Calculated properties

[LDA] NaGaS₂ [P6̄m2]: density of states within about 0.2 eV of the Fermi energy = 0.558 states/eV per atom
[PBEsol] PtNi₃GeSi₃ [Pm], +2.4% equibiaxial strain in (010): a-axis lattice constant = 5.359 Å, lattice constant b = 3.333 Å, c-axis lattice parameter = 5.878 Å, mass density = 8.351 g/cm³, avg. NN distance rNN = 2.332 Å, smallest first-neighbour distance of germanium = 2.373 Å
[PBE0@PBE] rock-salt zinc oxide [Fm3̄m], [110] axis strained by +2%, remaining dimensions unchanged: calculated smallest valence-to-conduction band gap at the same k-point = 4.184 eV; vs experiment: unstrained ZnO (wurtzite, P63mc): band gap 3.37 eV (bulk)
[LDA] RuNi [P4/mmm], on the lattice of RuIr: calculated bandgap energy = 0.00 eV
[HSE06@PBE] BaSrPbZrO₆ [F4̄3m]: calculated bandgap energy = 4.20 eV
[PET-MAD-S 1.6 (machine-learned potential)] Zr₄GeAs₇ [Pm]: Hill-averaged shear modulus GH = 63.07 GPa, Hill-averaged Young's modulus = 157.1 GPa, VRH Poisson's ratio = 0.245, longitudinal acoustic velocity (polycrystalline average) = 5.200 km/s, polycrystalline transverse sound velocity = 3.021 km/s, Debye temperature (elastic) = 372.3 K
[rSCAN] orthorhombic germanium selenide: calculated bandgap energy = 0.82 eV; vs experiment: band gap 1.0 eV (single crystal, optical absorption)
[CHGNet 0.3.0 (machine-learned potential)] MgGa2S2Se2 [C2], +0.75% biaxial strain in the (001) plane: cell volume per atom = 25.0 A^3/atom
[PBE] MnZn₄Se₅ [R3m]: cell volume per atom = 24.5 A^3/atom
[PET-MAD-S 1.6 (machine-learned potential)] Mg₂SiGeO₆ [Cm], [010]–[100] shear strain: +2.25%: energy difference ΔE with respect to the unstrained lattice = 0.208 meV per atom, shearing stress = 0.312 GPa
[PBE] PtNiSi₂ [P2₁]: cell volume per atom = 13.9 A^3/atom
[MACE-MPA-0 (machine-learned potential)] Fe₃CoNi₈ [Pmmm]: lowest optical-branch frequency at the BZ center (negative for an imaginary mode) = 110.8 cm^-1
[PET-MAD-S 1.6+D3(BJ) (machine-learned potential)] CdZnAsBr [R3m] (remark: without LO-TO splitting): highest Γ-point phonon frequency = 266 cm^-1
[PBEsol] BiGaO₃ [R3c]: mass density = 9.003 g/cm³, avg. NN distance rNN = 2.014 Å, a-axis lattice constant = 5.525 Å, c-axis lattice parameter = 13.68 Å, average nearest-neighbor distance at the 6-coordinate Ga site = 2.008 Å
[MACE-MPA-0 (machine-learned potential)] L12 MgAg₃, +0.5% equibiaxial strain in (001): cell volume per atom = 18.1 A^3/atom; vs experiment: unstrained MgAg3 (Pm-3m): volume 17.34 Å³/atom (diffraction)
[GW (G0W0 from PBE)] cesium hexafluoroniobate [R3̄], -0.5% uniaxial strain parallel to [0001]: calculated smallest valence-to-conduction band gap at the same k-point = 9.695 eV